Computed values

DFT (PBEsol) predicts that orthorhombic FeRuSc₂O₆ [Pmm2, no. 25] has a mass per unit volume of 4.701 g/cm^3, an average nearest-neighbor distance ⟨dNN⟩ of 1.940 Å, a unit-cell parameter a of 3.561 Å, a unit-cell edge length b of 7.117 Å, a c of 4.778 Å and a mean Sc-site bond distance (CN = 8) of 2.403 Å.
r2SCAN+rVV10 gives orthorhombic Al₃CuNiRh [Cmcm, no. 63] a ΔHf of -0.5 eV/atom.
DFT (r2SCAN) predicts that monoclinic SnHfCd₄O₈ [P2/m, no. 10] (at 5 GPa) (remark: doubtful) has a hole eff. mass (directional harmonic avg.) of 2.088 m₀.
DFT (PBE) gives cubic Co₇Y₄Ge₆ [Im-3m, no. 229] a unit-cell parameter a of 8.127 Å.
DFT (LDA) gives Mn2HfTiO6 [R3] (remark: doubtful) an average electron effective mass of 1.37 m₀.
GW (G0W0@PBE) predicts that rhombohedral ordered Al₁.₅Ga₀.₅S₃ [R3, no. 146] (+2.25% axial strain in the [0001] direction) has a calculated lowest direct bandgap of 2.863 eV.
DFT (PBE) gives tetragonal ordered Hf₀.₅Zr₀.₅N [P4/mmm, no. 123] (-1.5% [110] uniaxial strain, lateral dimensions fixed) a DOS within ~0.2 eV of EF of 0.315 states/eV per atom, an average band velocity magnitude at EF of 9.886 10⁵ m/s, a strain-induced change in total energy of 5.146 meV/atom and a σ (uniaxial, tension positive) of -9.040 GPa.
PET-MAD-S 1.6 (machine-learned potential) predicts that orthorhombic Sn₂NF₄Br [Pmmm, no. 47] has a lowest optical phonon frequency at Γ (imaginary shown as negative) of -305.0 cm⁻¹.
In experiments on unstrained WP (Pnma), the Debye temperature is 472 K (single crystal, calorimetric, low-temperature specific heat). PET-OMAD-S (machine-learned potential) predicts that tetragonal tungsten phosphide (WP) [I4₁md, no. 109] (in the unit cell of TaP) (remark: doubtful: differences from other cells or methods may come from unequal k-meshes, smearings or other settings) has a single-crystal elastic constant C44 of 82.28 GPa, a Poisson's ratio (Hill) of 0.303, a longitudinal wave speed cL in a polycrystal of 4.873 km s⁻¹, an aggregate shear-wave velocity VS of 2.589 km s⁻¹ and an elastic-constant Debye temperature TD of 345.8 K.
revPBE predicts that a freestanding sheet of ordered GaTe₀.₅Se₀.₅ (in-plane strain: +2%, biaxial) has a calculated Eg of 1.0 eV.
Experimentally, LiCl (Fm-3m) at ambient pressure has a = 5.143 Å (X-ray diffraction) and a density of 2.06 g/cm³. DFT (r2SCAN) predicts that rock-salt LiCl [Fm-3m] (at 12 GPa) has a unit-cell parameter a of 4.750 Å, a mass per unit volume of 2.627 g/cm^3, an average nearest-neighbor distance ⟨dNN⟩ of 2.375 Å, a minimum distance from Li to its nearest neighbors of 2.375 Å, a longest Li bond length in the first coordination shell of 2.375 Å and a volumetric strain of -18.80 %.
DFT (r2SCAN) predicts that rhombohedral ordered In₀.₆Al₀.₄P₀.₄As₀.₆ [R3m, no. 160] has an average electron effective mass of 0.09 m₀.
DFT (PBEsol) predicts that orthorhombic Sn₂CdSr [Amm2, no. 38] has a cell volume per atom of 30 A^3/atom.
DFT (LDA) predicts that trigonal ZrSi₇C₈ [P3m1, no. 156] (remark: doubtful) has an average ε∞ of 9.315 and an orientationally averaged refractive index in the long-wavelength limit of 3.052.
DFT (PBEsol) predicts that orthorhombic SnTiBa₂O₆ [Amm2, no. 38] has a calculated lowest direct bandgap of 2.576 eV.
DFT (PBE) predicts that monoclinic ordered Cd₀.₅Zn₀.₅WO₄ [P2, no. 3] (+0.8% biaxial strain parallel to (100)) (remark: doubtful) has a hole eff. mass (directional harmonic avg.) of 1.702 m₀.